SrV3O8 [C2/m]; HISS (remark: doubtful); calculated energy gap 2.91 eV
Fe2RuNi2Cu [C2, #5]; v2-sregTM; calculated energy gap 0.00 eV
Au8Zn2Sn [C2/m, #12], (100) face, 14.1 Å thick layer; DFT (r2SCAN); calculated energy gap 0.00 eV
YAgS2 [P-421m, #113]; hybrid DFT (HSE06); calculated energy gap 2.25 eV
NbWS3Se [P21/m, #11]; HSE06+D3(BJ); calculated energy gap 0.00 eV
Y5PtZn4 [P4/mmm, #123], (110) face, 10.0 Å thick layer; hybrid DFT (HSE06); calculated energy gap 0.00 eV
Al2W5 [R-3m, #166]; hybrid DFT (HSE06); calculated energy gap 0.00 eV
TaWMo, (100)-oriented slab, thickness ≈ 13 Å; SCAN+rVV10; calculated energy gap 0.00 eV
MnPd2O6 [P-31m]; hybrid DFT (HSE06); calculated energy gap 2.59 eV
Sc4Ir2Si, (0001)-oriented slab, slab thickness of about 15 Å, indexed in the ordered cell, Sc atoms nearest the surface replaced with Hf; MS-B86bl; calculated energy gap 0.00 eV
AlSb [P42/mnm], (100) surface, 11.2 Å film; DFT (LDA); calculated energy gap 0.28 eV [experiment: bulk AlSb (F-43m): band gap = 1.6 eV]
TiNiGe half-Heusler, (110) face, 7.9 Å thick layer; GW (G0W0@r²SCAN) (remark: doubtful); calculated energy gap 0.45 eV
Cs2MoO2S2 [C2/c, #15], (001) face, 8.7 Å thick layer; DFT (r2SCAN); calculated energy gap 2.83 eV
Fe3Ni4Ga [I4/mmm, #139]; DFT (PBEsol); calculated energy gap 0.00 eV
tetragonal silver gallium disulfide, (110) face, 8.0 Å thick layer; HSE06@PBE; calculated energy gap 2.87 eV [experiment: bulk AgGaS2 (I-42d): band gap = 2.62 eV (298 K)]
Eu2O2S [P-3m1], (10-11) surface, 5.9 Å film; HISS (remark: doubtful); calculated energy gap 1.01 eV
calcium fluorotitanate (CaTiF6) [Fm-3m, #225]; HISS; calculated energy gap 8.18 eV
SrMg2InSn [I4mm, #107], (100) face, 11.7 Å thick layer; DFT (PBEsol); calculated energy gap 0.00 eV
Ta3Nb4 [I4/mmm, #139], (110) face, 7.0 Å thick layer; hybrid DFT (HSE06); calculated energy gap 0.00 eV
Pt5Ni4, (001)-oriented slab, roughly 8 Å in thickness, a {210} face of the cubic parent, outermost nickel substituted with iridium; DFT (r2SCAN); calculated energy gap 0.00 eV
ZrPdIn2, (001)-oriented slab, thickness ≈ 10 Å, indices referred to the ordered cell; DFT (PBEsol); calculated energy gap 0.00 eV
Ti6BSb2 [P-62m, #189]; vdW-DF-C09; calculated energy gap 0.00 eV
MgYPdAu, (110)-oriented slab, thickness ≈ 12 Å; WC; calculated energy gap 0.00 eV
Sr6Sb3O2, (101) film, about 15 Å thick (on the ordered crystal's own axes); hybrid DFT (HSE06); calculated energy gap 0.00 eV